C14 ZrAl2 in P63/mmc, (10-10) surface, 13.7 Å film; DFT (r2SCAN); density of states N(E) averaged over approximately EF ± 0.2 eV: 0.424 states/eV per atom
magnesium indium selenide in R-3m, #166, ultrathin sheet, 2L; DFT (PBE); calculated lowest direct band-gap energy E_dir: 0.595 eV
modified-fluorite ruthenium dioxide, neutral missing O atom (v(O)), 24-site supercell, μ_O at the O-rich limit; DFT (PBEsol); formation enthalpy: 3.97 eV
RbBSe3(010) surface in P21/c, #14, slab thickness = 6.1 Å; DFT (PBE); ionization energy: 3.78 eV
rock-salt sodium bromide in Fm-3m, #225; vdW-DF-cx; harmonic mean of the directional hole effective masses: 1.035 mₑ; Hill-averaged shear modulus GH: 12.12 GPa; Young's modulus (Voigt–Reuss–Hill average): 30.38 GPa; elastic stiffness coefficient c11: 47.16 GPa; elastic stiffness coefficient c12: 7.25 GPa; elastic stiffness coefficient c44: 8.57 GPa; vs experiment: shear modulus = 11 GPa (cubic, 293 K, polycrystalline average calculated from single-crystal elastic data), Young's modulus = 29.26 GPa (NaCl structure, polycrystal, 298 K, Voigt-Reuss-Hill average of single-crystal constants, from single-crystal elastic constants), C11 = 40.12 GPa (NaCl structure, single crystal, 298 K, adiabatic, ultrasonic), C12 = 9.95 GPa (single crystal, 240 K), C44 = 10.15 GPa (single crystal, 298 K)
BaSrTiSnO6 in F-43m; SevenNet-l3i5 (machine-learned potential); heat of formation: -2.65 eV atom⁻¹
Zr2Hf2N3 in R3m, #160, substitutional W impurity at the Hf site (W(Hf)) (6-fold site), site fraction 1/8; DFT (r2SCAN) (remark: doubtful); density of states N(E) averaged over approximately EF ± 0.4 eV: 0.461 states/eV per atom
ordered NiGe0.5Si0.5, (100)-oriented film, approximately 9 Å thick, with Pt on the outermost Ge sites; DFT (PBEsol); density of states N(E) averaged over approximately EF ± 0.2 eV: 0.483 states/eV per atom
HfSi2, (110) film, about 11 Å thick, with Nb for the outermost Hf; DFT (PBEsol); density of states N(E) averaged over approximately EF ± 0.2 eV: 0.450 states/eV per atom
TiSiC2 in P3m1, #156, substitutional Al impurity at the Si site (Al(Si)) (site 1 of 2), site fraction 1/8; DFT (r2SCAN) (remark: doubtful: the moment doesn't fit the electron count, so bands are partly filled on this k-mesh); calculated widest gap in the density of states around EF: 0.974 eV; calculated energy gap between occupied and unoccupied states: 0.000 eV
Ga2InSe3, ultrathin sheet; DFT (PBEsol) (remark: doubtful); ionization energy: 5.82 eV
MnNi2TiO6 in R3, Co substituting for Ni (site 1 of 2), 1 in 8; DFT (PBEsol); largest atomic spin magnetic moment: 2.386 μ_B
Ge5Si in Imm2, (100) surface, 8.1 Å film, hydrogen-capped; DFT (r2SCAN); ionization energy: 4.69 eV
MgBC in P-6m2, #187, substitutional Cl impurity at the B site (Cl(B)), dopant: Cl, 8.33%; RPBE; density of states N(E) averaged over approximately EF ± 0.4 eV: 0.147 states/eV per atom
In2GaSe3 in P1, sheet, 1 layer; r2SCAN+D3(BJ); ionization energy: 6.17 eV
Heusler InCu2Lu; DFT (PBE); unit cell dimension a: 6.563 Å; vs experiment: a = 6.509 Å (MnCu2Al type)
NiPtSi2(100) surface in Pmn21, #31, slab thickness = 10.5 Å; DFT (PBEsol); surface energy σ: 1.87 J/m²
gamma-molybdenum monocarbide; DFT (PBEsol); density of states N(E) averaged over approximately EF ± 0.4 eV: 0.229 states/eV per atom
MnP-type platinum silicide(010) surface, slab thickness = 5.5 Å; DFT (PBE); density of states N(E) averaged over approximately EF ± 0.2 eV: 0.398 states/eV per atom
GeSi3H, ultrathin sheet, fluorine replacing the outermost hydrogen; HSE06@PBE; calculated lowest direct band-gap energy E_dir: 1.188 eV
ordered Sn0.75Ge0.25O in P21, #4; MACE-MPA-0 (machine-learned potential) (remark: doubtful: it includes the strain energy of another functional's geometry); heat of formation: -1.29 eV atom⁻¹
Mg2ZnO3 in Immm; DFT (PBEsol); unit cell dimension a: 2.996 Å; b-axis lattice constant: 4.229 Å; c-axis lattice parameter: 8.970 Å; density ρ: 4.733 g/cm^3; mean nearest-neighbour distance: 2.103 Å; min. internuclear distance: 2.098 Å
GeSi3C3Sn(11-20) surface in R3m, #160, slab thickness = 8.4 Å; DFT (r2SCAN); ionization energy: 4.60 eV
GeTiO4 in Cmmm, #65, neutral Li interstitial (Li(i)), 24-site supercell, all Δμ = 0 relative to the elemental phases; MACE-MPA-0 (machine-learned potential); formation enthalpy: -1.38 eV
zinc selenide in P4/nmm, #129; PBE+D3(BJ); unit cell dimension a: 4.068 Å; c-axis lattice parameter: 5.210 Å; density ρ: 5.559 g/cm^3; mean nearest-neighbour distance: 2.516 Å; average distance between Zn and its 4 nearest neighbours: 2.516 Å; vs experiment: ZnSe (cubic, F-43m): density = 5.262 g/cm³ (single crystal, 298 K)
HfTi3Si8 in C222, V substituting for Ti (site 2 of 2), 1 in 6; DFT (PBE); density of states N(E) averaged over approximately EF ± 0.4 eV: 0.305 states/eV per atom
RuFe in Pm-3m; LDA (VWN); density of states N(E) averaged over approximately EF ± 0.2 eV: 1.427 states/eV per atom; Fermi velocity averaged over the Fermi surface: 3.646 10⁵ m/s; spin polarization near the Fermi level: -21.48 %; largest atomic spin magnetic moment: 2.452 μ_B
NbTa2C3 in C2/m, #12; DFT (PBEsol); V/N: 11.0 Å3/atom
RuSc in R-3m, #166, neutral Sc-on-Ru antisite (Sc(Ru)), biaxially strained by +2% in the (111) plane, cell of 32 atoms; DFT (PBEsol); mean radial shift ⟨Δr⟩ of the defect's first neighbours (negative if inward): 0.127 Å; greatest distance moved by any host atom: 0.141 Å
Ca3MgCdO5 in Imm2; DFT (PBEsol); conduction-band effective mass: 0.37 mₑ
Nb in Im-3m, (110) surface, 14.0 Å film; WC; work function: 4.92 eV; vs experiment: work function = 4.63 eV ((110) face)
tin monoxide in Pmn21, #31; HSE06@PBE; calculated lowest direct band-gap energy E_dir: 2.555 eV; vs experiment: SnO (P4/nmm): smallest direct gap = 2.27 eV